| Crystal | Symmetry | Case | Theory | Remark | Result | measured |
|---|---|---|---|---|---|---|
| triclinic NaInP2Se3S3 | P1 | - | rev-vdW-DF2 | - | electron effective mass 0.34 m_e | - |
| TiNbAl4 | Amm2 | - | HSE06 | - | formation energy -0.46 eV/atom | - |
| orthorhombic TaWMo2 | Cmmm | - | HISS | - | computed band gap 0.00 eV | - |
| hexagonal Hf3N | P6322 | - | HSEsol | without LO-TO splitting | highest zone-center phonon 552 cm-1 | - |
| NbSnPtS6 | P3m1 | - | rVV10 | - | density of states within about 0.2 eV of the Fermi level 0.290 states/eV per atom; shear modulus (Hill average) 26.77 GPa; Young's modulus (Hill average) 67.07 GPa; elastic constant C11 146.9 GPa; elastic constant C12 40.67 GPa; elastic constant C13 19.79 GPa | - |
| orthorhombic Y2PtGe | Amm2 | - | PBEsol | - | volume 22.0 Å³/atom | - |
| orthorhombic ZnRuGa | Pmmm | - | SevenNet-l3i5 (machine-learned potential) | - | lowest optical phonon at the zone centre (negative if imaginary) 91.48 cm⁻¹ | - |
| tetragonal BaMn2BiAs | I4mm | - | LDA | not the ground state | density of states within about 0.2 eV of the Fermi level 0.784 states/eV per atom; spin polarisation near the Fermi level -16.91 %; largest spin moment on one atom 2.006 μB | - |
| monoclinic Ca2HfZrSbP3 | Pm | +0.5% biaxial strain in the (001) plane | PBEsol | without LO-TO splitting | highest zone-center phonon 316 cm-1 | - |
| trigonal SnGe4Si7 | P3m1 | - | AM05+SOC | - | computed band gap 0.00 eV | - |
| tetragonal CsNbO3 | P4mm | - | MACE-MPA-0 (machine-learned potential) | - | volume 19.3 Å³/atom | CsNbO3 (P21/c): volume 18.67 Å³/atom (diffraction) |
| Ba2LuVO6 | Fm-3m | - | LDA | - | volume 13.2 Å³/atom | - |
| orthorhombic Ga3Al2As4Sb | Imm2 | - | PBEsol | - | electron effective mass 0.05 m_e | - |
| monoclinic KSeO2F | P21/m | +1.6% uniaxial strain along [100] | OFR2 | - | volume 17.8 Å³/atom | - |
| monoclinic MgSnO3 | P21/m | -0.8% uniaxial strain along [010] | HSE06 | - | lattice constant a 5.407 Å; lattice constant b 3.210 Å; lattice constant c 7.840 Å; density 4.889 g/cm³; mean distance to the nearest neighbour 1.994 Å; shortest distance from Sn to its first shell of neighbours 2.002 Å | - |
| rhombohedral Ca2Co3Au | R-3m | - | HSE06 | - | volume 18.5 Å³/atom | - |
| cubic LaAl | Pm-3m | - | vdW-DF-C09 | - | computed band gap 0.00 eV | LaAl (Cmcm): band gap 0 eV (a metal, no gap) |
| monoclinic AlAu | Cm | - | r²SCAN+SOC | - | volume 16.4 Å³/atom | - |
| Na4Cu2PSb | Amm2 | - | HSE12s | - | electron effective mass 0.30 m_e | - |
| trigonal SrCaAu2Al2 | P-3m1 | - | SevenNet-0 (machine-learned potential) | - | formation energy -0.62 eV/atom | - |
| rhombohedral Sr2AgAs | R-3m | - | r²SCAN | - | hole mass (harmonic mean over directions) 1.459 m_e | - |
| Ga4PAsSb2 | P-4m2 | - | WC | - | volume 25.1 Å³/atom | - |
| tetragonal LaPtGe2Sn | I4mm | - | r²SCAN | - | lattice constant a 4.679 Å; lattice constant c 10.13 Å; density 8.959 g/cm³; mean distance to the nearest neighbour 2.704 Å | - |
| ZnAlAsS | R3m | - | PBEsol | - | elastic constant C13 40.38 GPa; elastic constant C33 141.4 GPa; elastic constant C44 32.28 GPa; Poisson's ratio (Hill average) 0.283; longitudinal speed of sound in a polycrystal 5.573 km/s; transverse speed of sound in a polycrystal 3.064 km/s | - |
| orthorhombic MgCd2ZnO4 | Amm2 | - | DD-PBE0 | - | computed smallest direct gap 2.237 eV | - |
| trigonal MgHg2SeTe2 | P3m1 | - | PET-OMat-S (machine-learned potential) | - | shear modulus (Hill average) 10.36 GPa; Young's modulus (Hill average) 28.34 GPa; elastic constant C11 54.94 GPa; elastic constant C12 27.30 GPa; elastic constant C13 24.27 GPa; elastic constant C33 58.95 GPa | - |
| Au2HgSnS3Te | Cm | - | PBEsol | - | density of states within about 0.2 eV of the Fermi level 0.144 states/eV per atom | - |
| tetragonal Ba2Sr2Cu | P4/mmm | - | HSE06 | doubtful: it includes the strain energy of another functional's geometry | formation energy 0.00 eV/atom | - |
| rock-salt TaC | Fm-3m | -1.5% biaxial strain in the (110) plane, other dimensions held | LDA (VWN) | - | computed band gap 0.00 eV | - |
| orthorhombic Sn4Si5Ge | Imm2 | - | SevenNet-l3i5 (machine-learned potential) | - | formation energy 0.14 eV/atom | - |
| tetragonal LiBiOSe | P4/nmm | -2.25% biaxial strain in the (001) plane | AM05+SOC | - | energy relative to the unstrained cell 8.669 meV/atom; mean in-plane stress, positive in tension -3.559 GPa | - |
| B3 BeTe | - | - | PBEsol | - | volume 22.0 Å³/atom | - |